{"compound": "NaAs", "space_group": "P2_1/c", "method": "r²SCAN+rVV10", "elastic shear modulus [GPa]": 16, "elastic modulus (E) [GPa]": 42}
{"compound": "SrTi2As2O", "space_group": "P4/mmm", "method": "r²SCAN", "elastic shear modulus [GPa]": 27, "elastic modulus (E) [GPa]": 73}
{"compound": "Li(C2H3N)(BF4)", "space_group": "P21/c", "method": "r²SCAN", "elastic shear modulus [GPa]": 5, "elastic modulus (E) [GPa]": 13}
{"compound": "MgPt2Ge", "space_group": "Cmcm", "method": "r²SCAN+rVV10", "elastic shear modulus [GPa]": 49, "elastic modulus (E) [GPa]": 131}
{"compound": "In4GeSb2Te", "space_group": "I-42m", "method": "r²SCAN+rVV10", "elastic shear modulus [GPa]": 21, "elastic modulus (E) [GPa]": 56}
{"compound": "La4SbTe2", "space_group": "I-42d", "method": "PBEsol", "elastic shear modulus [GPa]": 34, "elastic modulus (E) [GPa]": 87}
{"compound": "tetradymite-type Sb2Te2Se", "space_group": "R-3m", "method": "r²SCAN+rVV10", "elastic shear modulus [GPa]": 20, "elastic modulus (E) [GPa]": 49}
{"compound": "ordered YTe0.25Se0.75", "space_group": "P6_3/mmc", "method": "r²SCAN", "elastic shear modulus [GPa]": 36, "elastic modulus (E) [GPa]": 93}
{"compound": "RbSb5S8", "space_group": "Cm", "method": "r²SCAN+rVV10", "elastic shear modulus [GPa]": 11, "elastic modulus (E) [GPa]": 28}
{"compound": "Fe2Ni9Sb", "space_group": "P4/mmm", "method": "r²SCAN", "elastic shear modulus [GPa]": 95, "elastic modulus (E) [GPa]": 246}
{"compound": "ordered Mg0.5Cd0.5Se0.5S0.5", "space_group": "P3m1", "method": "r²SCAN", "elastic shear modulus [GPa]": 17, "elastic modulus (E) [GPa]": 47}
{"compound": "ErZnAl", "space_group": "P6_3/mmc", "method": "r²SCAN", "elastic shear modulus [GPa]": 59, "elastic modulus (E) [GPa]": 143}
{"compound": "scheelite-type hafnium orthosilicate", "space_group": "I4_1/a", "expt.": "HfSiO4 (I41/amd): Young's modulus 297 GPa (powder, nanoindentation)", "method": "r²SCAN", "elastic shear modulus [GPa]": 123, "elastic modulus (E) [GPa]": 318}
{"compound": "Hf2ZrGe2", "space_group": "P4/mbm", "method": "r²SCAN", "elastic shear modulus [GPa]": 89, "elastic modulus (E) [GPa]": 220}
{"compound": "LuZnSn", "space_group": "P6_3/mmc", "method": "r²SCAN", "elastic shear modulus [GPa]": 47, "elastic modulus (E) [GPa]": 116}
{"compound": "Y3WO7", "space_group": "Cmcm", "method": "r²SCAN+U", "elastic shear modulus [GPa]": 69, "elastic modulus (E) [GPa]": 183}